First-principles data

When Rh2HfGe (space group I4/mmm) is calculated with r2SCAN, the E_form is -0.84 eV per atom.

We ran r2SCAN+rVV10 on 1T-HfS2 (space group #164) (element: S) and found that its S vacancy formation energy E_vac at the surface is 4.37 eV.

When the (510) surface of La3CoC4 (space group #12) (spin-restricted) is calculated with r2SCAN+rVV10, the surface energy γ is 1.18 J/m².

When MgZnMo3O8 (space group #186) is calculated with r2SCAN, the E_form is -2.23 eV per atom.

When Ge2SiO6 (space group #72) is calculated with HSE06, the computed E_g (direct) is 5.94 eV.

When the (111) surface of IrAg27Al4 (space group #221) is calculated with r2SCAN, the non-dissociative H2O adsorption energy with the r2SCAN functional is -0.36 eV.

When SiO2 (space group #122) is calculated with HSE06, the computed E_g (direct) is 7.72 eV. In experiments on SiO2 (P42/mnm), the optical gap is 8.75 eV (single crystal, 290 K, optical absorption threshold).

We ran r2SCAN on LaTh3Al8 (space group #59) (remark: the magnetic order is undecided) and found that its magnetic moment per atom is 0.02 μ_B/atom.

We ran the study of doping limits (r2SCAN+rVV10, against HSE06's band edges) on HgMo2Te4 (space group #164) and found that its CBM energy minus n-type Fermi-level pinning energy is -0.82 eV.

When the hydrogen interstitial in Cd2SnGeP4 (space group #82) is calculated with r2SCAN (remark: may include the filling of a band), the binding energy for single-H insertion is -1.42 eV.

When BaSc15C10 (space group Im-3m) is calculated with r2SCAN (remark: the magnetic order is undecided), the maximum atomic magnetic moment μ_max is 0.07 Bohr magnetons, the magnetic polarization J is 0.03 T and the absolute value of the spin polarization at E_F is 79 %.

We ran r2SCAN on the (211) surface of Sr4Be4Ge19 (space group #217) (remark: may be polar) and found that its surface energy γ is 0.95 J/m².

When CaYNi2Ga2 (space group P4mm) is calculated with PBEsol, the magnetic moment per atom is 0.00 μ_B/atom.

When orthorhombic perovskite SrHfO3 (space group #62) is calculated with r2SCAN, the D_calc is 7.64 g/cm³, the formation energy ΔE_cp relative to the most competing phases is -49 meV/atom and the cohesive energy is 6.99 eV per atom. Experiment gives SrHfO3 (Pnma) a density of 7.6 g/cm³ (orthorhombic perovskite).

We ran r2SCAN on CoIr3Ga4 (space group #229) and found that its average volume per atom is 13.5 A^3/atom.

When MgCdP2S6 (space group C2) is calculated with r2SCAN+rVV10, the average volume per atom is 21.3 A^3/atom.

When the (0001) surface of Y3O3SeCl (space group #166) is calculated with r2SCAN+rVV10, the surface energy γ is 0.11 J/m².

We ran r2SCAN on Nb4Fe6AlSi (space group P-3m1) and found that its maximum atomic magnetic moment μ_max is 2.29 Bohr magnetons, its magnetic polarization J is 0.00 T, its absolute value of the spin polarization at E_F is 0.00 % and its energy by which FM order is favored over the best competing order is -23 meV per magnetic atom.

We ran r2SCAN on PdCrO4 (space group #31) and found that its computed band gap E_g is 0.00 eV.

When Ba2Ca13Pt6In3 (space group #12) is calculated with r2SCAN, the D_calc is 5.48 g/cm³, the formation energy ΔE_cp relative to the most competing phases is 19 meV/atom, the cohesive energy is 3.78 eV per atom and the total density of states (TDOS) at E_F is 0.36 per eV per atom.

When MgGa2Te4 (space group I-4) is calculated with DD-RSH-CAM with spin-orbit coupling, the computed band gap E_g is 2.15 eV.

We ran r2SCAN+rVV10, against HSE06's band edges on the hydrogen interstitial in AgZnGaTe3 (space group #8) and found that its deepest defect energy level (above the VBM or below the CBM, whichever is closer) is 0.48 eV, its donor transition level below the conduction band minimum is 0.49 eV, its acceptor ionization energy ΔE_A from the valence band edge is 0.48 eV and its formation energy of H_i⁺ at the VBM is 1.31 eV.

We ran r2SCAN+rVV10 on the (100) surface of Li3TaSe4 (space group #215) and found that its surface energy γ is 0.27 J/m².

We ran HSE06 on a neutral oxygen vacancy in ilmenite-type ZnTiO3 (space group #148) and found that its change in net magnetic moment per vacancy is 0.00 Bohr magnetons.